Task: estimate the DFT (r2SCAN) result for the (100) surface plane of CeC (cerium monocarbide) (Fm-3m, cubic) (remark: on (100), next to C).
Answer: r2SCAN dissociative adsorption energy of H2 (adjacent fragments) -1.30 eV

Q: What does PBE0 give for HfAuGa (F-43m, cubic)?
A: The theoretical lowest direct bandgap is 1.92 eV, the crystallographic density D_x is 12.21 g/cm^3 and the ΔE vs. competing phases is 40 meV atom⁻¹.

Task: estimate the DFT (r2SCAN) result for Sc3BO6 (Pnma, orthorhombic).
Answer: magnetic moment per atom 0.00 μB per atom

Task: estimate the DFT (r2SCAN) result for Co3Ni (Pm-3n).
Answer: theoretical E_g 0.00 eV

Q: What does DFT (r2SCAN) give for OsIrSiP3 (Pm)?
A: The enthalpy of formation is -0.58 eV/atom.

Q: What does DFT (r2SCAN) give for Fe5Pd (Cmmm, orthorhombic)?
A: The atomic volume is 12.5 Å3/atom.

Q: What does hybrid DFT (HSE06) give for KLaCu4O8 (I-4m2)?
A: The magnetic moment per atom is 0.00 μB per atom.

Q: What does r2SCAN+rVV10 give for K8Sr9Sn7HCl38F (P1, triclinic)?
A: The crystallographic density D_x is 3.25 g/cm^3, the ΔE vs. competing phases is 34 meV atom⁻¹ and the E_coh is 3.80 eV/atom.

Task: estimate the DFT (r2SCAN) result for the LiPt2Zn(331) surface (Fm-3m, cubic).
Answer: E_surf 1.62 J m⁻²

Task: estimate the hybrid DFT (HSE06) result for Si9C9F (P-3m1).
Answer: theoretical lowest direct bandgap 4.22 eV

Q: What does DFT (r2SCAN) give for Co4AsP3 (P21/m, monoclinic)?
A: The bulk modulus B is 187 GPa.

Q: What does r2SCAN+U give for CrTi23O48 (Pmmm)?
A: The crystallographic density D_x is 4.26 g/cm^3 and the ΔE vs. competing phases is 15 meV atom⁻¹.

Q: What does DFT (r2SCAN) give for GaTeI (Pbca, orthorhombic)?
A: The magnetic moment per atom is 0.00 μB per atom.

Task: estimate the DFT (r2SCAN) result for CaSc2O4 (Cmcm).
Answer: atomic volume 11.8 Å3/atom
When CaSc2O4 (Pnma) is measured, the volume is 12.20 Å³/atom (diffraction).

Task: estimate the r2SCAN+U result for MnSbO4 (Cmmm, orthorhombic).
Answer: crystallographic density D_x 5.85 g/cm^3 and ΔE vs. competing phases -22 meV atom⁻¹

Task: estimate the r2SCANh result for Ca8PtGe15O40 (C2, monoclinic).
Answer: enthalpy of formation -2.24 eV/atom

Task: estimate the DFT (LDA) result for Ti6Pd16Al7 (Fm-3m).
Answer: atomic volume 14.6 Å3/atom

Task: estimate the HSE06, as a correction to r2SCAN result for the monazite-type lanthanum arsenate(010) surface.
Answer: IP (HSE06) 8.39 eV and EA (HSE06) 2.04 eV

Task: estimate the DFT (r2SCAN) result for NaPO3 (sodium metaphosphate) (P-1, triclinic).
Answer: atomic volume 12.6 Å3/atom
As measured, NaPO3 (P21/c) has a volume of 13.00 Å³/atom (diffraction).

Task: estimate the r2SCAN+D4 result for AlGeH3CO3 (R-3, rhombohedral).
Answer: shear modulus 24 GPa and Young modulus 58 GPa

Q: What does r2SCAN+rVV10 give for the HfZr2S3(001) surface (P4/nmm, tetragonal)?
A: The work function Φ is 3.42 eV.

Task: estimate the r2SCAN+rVV10 result for In4SnTe4 (Pa-3, cubic).
Answer: atomic volume 33.9 Å3/atom

Q: What does DFT (r2SCAN) give for RbCuGaAlS4 (C2/c)?
A: The magnetic moment per atom is 0.00 μB per atom.

Q: What does DFT (r2SCAN) give for NbMoO4 (P-1, triclinic)?
A: The shear modulus is 79 GPa and the Young modulus is 205 GPa.